First-principles data

When Br2 Ca1 Cl1 Cs1 (#63) is calculated with GGA-PBEsol, the lowest zone-center optical phonon frequency (negative if imaginary) is 40.25 1/cm.

We ran r²SCAN on Si1 W2 (#162) (+2% biaxial strain in the (0001) plane) and found that its lattice parameter along the a axis is 5.957 Å, its c lattice constant is 5.264 Å, its density is 12.19 g/cm³, its avg. NN distance rNN is 2.437 Å, its d_min(W–first shell) is 2.415 Å and its longest W–neighbour distance in the first coordination sphere is 2.501 Å.

We ran revTPSS on KAlSe2 (I4/mcm) (+2.4% biaxial strain in the (001) plane, other dimensions held) (remark: doubtful) and found that its directionally averaged hole effective mass (harmonic mean) is 1.273 m0.

We ran r²SCAN on As1 O1 S2 Y3 (#12) and found that its V/N is 21.6 Å³/atom.

We ran HSE on Cr2 Mo1 N4 V1 (#156) (P3m1 order with 9% unlike pairs) (remark: doubtful: it includes the strain energy of another functional's geometry) and found that its energy relative to the P-6m2 ordering with 18% unlike pairs is 67.09 meV per atom.

We ran GGA-PBEsol on Si4CSn2Ge (P1) (Cm order with 33% unlike pairs) and found that its D(E) averaged from about 0.4 eV below to about 0.4 eV above EF is 0.268 states/eV per atom and its energy relative to the Cm ordering with 100% unlike pairs is -5.151 meV per atom.

We ran GGA-PBEsol on Mo1 Ta2 W9 (#164) (-0.8% biaxial strain in the (11-20) plane) and found that its calculated band gap is 0.00 eV.

We ran MVS on N4 Nb1 Ti1 V2 (#123) (+1% biaxial strain in the (110) plane) and found that its D(E) averaged from about 0.2 eV below to about 0.2 eV above EF is 0.707 states/eV per atom.

We ran HSE on Ba3 Co1 Ir2 La6 (#162) and found that its E_f is -0.30 eV atom⁻¹.

When TiFe3Cd2 (P4/mmm) is calculated with PET-OMat-S (machine-learned potential) (remark: without LO-TO splitting), the ω_max(Γ) is 250 1/cm.

When Fe5 Sc4 Zr1 (#123) is calculated with r²SCAN (remark: doubtful: the cell's symmetry or starting geometry may have kept it from a lower structure), the D(E) averaged from about 0.2 eV below to about 0.2 eV above EF is 1.338 states/eV per atom.

We ran GGA-PBEsol on Li4 Lu1 (#87) and found that its V/N is 21.0 Å³/atom.

When a sheet of AlSe (+2% biaxial strain in its plane) is calculated with HSE06@PBE, the VBM depth below vacuum is 6.15 eV.

We ran GGA-PBEsol on Fe3 Ge1 Zn2 (#166) (spins parallel) and found that its lattice parameter along the a axis is 4.850 Å, its c lattice constant is 11.31 Å, its density is 8.017 g/cm³ and its avg. NN distance rNN is 2.473 Å.

When Al4 C4 Si1 (P63mc) is measured, the volume is 11.20 Å³/atom (298 K, diffraction). We ran SevenNet-l3i5 (machine-learned potential) on Al4 C4 Si1 (#186) and found that its V/N is 11.4 Å³/atom.

When B1 Ir1 O3 (#167) is calculated with PET-OMat-S (machine-learned potential), the single-crystal elastic constant C44 is 129.7 GPa, the Poisson's ratio (Hill) is 0.289, the polycrystalline longitudinal elastic wave velocity vl is 6.553 km s⁻¹, the transverse wave speed cT in a polycrystalline solid is 3.568 km s⁻¹ and the θD^el is 560.5 K.

When In3 Pd12 Sn1 (#123) is calculated with SevenNet-l3i5 (machine-learned potential), the V/N is 16.6 Å³/atom.

We ran GGA-PBEsol on N2 Sr3 (#12) (-3% uniaxial strain along [100]) and found that its V/N is 20.8 Å³/atom.

We ran GGA-PBEsol on BaSn (P63/mmc) (remark: doubtful) and found that its D(E) averaged from about 0.2 eV below to about 0.2 eV above EF is 1.040 states/eV per atom and its mean Fermi speed is 3.799 10⁵ m/s.

When B1 Ru1 (#187) is calculated with PBEsol+DMFT, the largest paramagnetic-state d-shell local moment at long times is 0.072 Bohr magnetons, the maximum equal-time d-shell moment is 1.508 Bohr magnetons and the quasiparticle mass enhancement 1/Z is 1.133.

We ran DFT-LDA on Bi7 Ga5 In2 (#160) and found that its D(E) averaged from about 0.4 eV below to about 0.4 eV above EF is 0.145 states/eV per atom.

We ran GGA-PBEsol on Co3 Ni4 Pd1 (#12) (-1% biaxial strain in the (100) plane) and found that its net spin moment is 0.99 Bohr magnetons per atom.

We ran vdW-DF-cx on Cl2 H1 Tl1 (#11) (remark: doubtful: it relaxed to a cell whose proportions differ from the given one's by over 8%) and found that its directionally averaged hole effective mass (harmonic mean) is 1.035 m0, its G_VRH is 3.11 GPa, its Young's modulus (Voigt–Reuss–Hill average) is 8.14 GPa and its Poisson's ratio (Hill) is 0.308.

We ran r²SCAN on Ba3 O9 W2 (#166) and found that its G_VRH is 61.48 GPa, its Young's modulus (Voigt–Reuss–Hill average) is 155.6 GPa, its single-crystal elastic constant C11 is 223.2 GPa, its single-crystal elastic constant C12 is 73.44 GPa and its single-crystal elastic constant C13 is 61.52 GPa.